At the DFT (PBEsol) level, NaLaTi2O6 (P4/mmm, No. 123) shows an electron effective mass of 0.61 m0.

At the PET-OMat-S (machine-learned potential) level, Ge2Sc2Te5 (Cm) shows a heat of formation of -0.7 eV per atom.

According to HSE06@PBE, Pb2ZrSnO6 (P4mm, No. 99) has a calculated bandgap of 3.5 eV.

According to PET-OMAD-S+D3(BJ) (machine-learned potential), HfGeSi2O8 (Pm, No. 6) has a volume per atom of 9 Å^3/atom.

At the MACE-MPA-0 (machine-learned potential) level, Sr2PbO4-type Cd2SnO4 shows a heat of formation of -1.5 eV per atom.

According to DFT (PBE), TeMoO6 (P2_1/m, No. 11) (in the unit cell of WMoO6) (remark: doubtful) has an average DOS within approximately ±0.4 eV of the Fermi level of 0.223 states/eV per atom.

According to DFT-LDA, LaFeO3 (R-3c) (at 3 GPa) has an average DOS within approximately ±0.2 eV of the Fermi level of 0.467 states/eV per atom, a spin polarization ratio near the Fermi energy of -64.45 % and a max. atomic spin moment ms of 2.800 μ_B. Measurements on LaFeO3 (Pnma) at ambient pressure find an ordered moment of 4.6 μB (for Fe).

According to HSE06@PBE, Li8GeO6 (P6_3cm, No. 185) (+1% [1-100] uniaxial strain) has a calculated direct gap Eg,dir of 5.394 eV.

At the PBE+U level, Pb2ZrTiO6 (P4/mmm, No. 123) shows a hole effective mass (harmonic mean over directions) of 0.447 m0.

According to DFT (PBE), TbCo4P2 (P4_2/mnm, No. 136) has a lattice parameter a of 7.075 Å and a cell length c of 3.545 Å.

According to DFT (r2SCAN), Fe2PtPdNi4 (Pmmm, No. 47) has a net magnetization of 1.3 Bohr magnetons per atom.

At the DFT (PBEsol) level, wurtzite AlSb (under biaxial strain of +1.5% in the (0001) plane, other dimensions fixed) shows a softest optical mode frequency at q = 0 (negative if unstable) of 45.84 cm-1.

At the PET-OMAD-S (machine-learned potential) level, NbZr2N3 (P-3m1, No. 164) shows a volume per atom of 11 Å^3/atom.

At the DFT-LDA level, Ge7Si5 (Cm, No. 8) (remark: doubtful: it includes the strain energy of another functional's geometry) shows a heat of formation of 0.0 eV per atom.

At the PET-OMat-S (machine-learned potential) level, ZrSnSe4 (Cmmm, No. 65) shows a softest optical mode frequency at q = 0 (negative if unstable) of -46.27 cm-1.

According to DFT-LDA, CdZnHg2Te4 (P-42m, No. 111) (+1% [001] uniaxial strain) has a strain energy of 0.283 meV/atom and a uniaxial stress σ (positive in tension) of 0.291 GPa.

At the DFT (PBEsol) level, NaCl-type LiBr (under an applied pressure of 15 GPa) shows a volume per atom of 15 Å^3/atom. In the lab, LiBr (Fm-3m) at ambient pressure shows a volume of 20.81 Å³/atom (diffraction).

According to DFT (PBE), rhombohedral LaAlO3 (R-3c, No. 167) (+0.8% biaxial strain parallel to (0001)) has an ε⊥ (normal to the (0001) plane) of -0.355 %.

According to PET-OMAD-S (machine-learned potential), CdZn (P-6m2, No. 187) (remark: doubtful: it relaxed to a cell whose proportions differ from the given one's by over 8%) has a volume per atom of 18 Å^3/atom.

At the MACE-MPA-0 (machine-learned potential) level, antiperovskite Fe3NiN (+1.5% [110] uniaxial strain) shows a volume per atom of 11 Å^3/atom.

According to hybrid DFT (HSE06), K2TaVO6 (Amm2, No. 38) (-1.5% biaxial strain parallel to (001)) has a calculated direct gap Eg,dir of 3.895 eV.

According to DFT (PBE), Mg14SiBi (Amm2) has a lattice parameter a of 10.22 Å, a length of lattice vector b of 6.487 Å, a cell length c of 10.97 Å, a volumetric mass density of 2.636 g/cm^3 and a mean nearest-neighbour (NN) spacing of 3.100 Å.

According to GLLB-SC, YAl3O6 (C2/m, No. 12) (-1.2% biaxial strain parallel to (001)) (remark: doubtful) has a hole effective mass (harmonic mean over directions) of 1.810 m0.

At the DFT (r2SCAN) level, MgLaYO4 (I4mm, No. 107) (under an applied pressure of 2 GPa) (remark: doubtful) shows a hole effective mass (harmonic mean over directions) of 1.714 m0.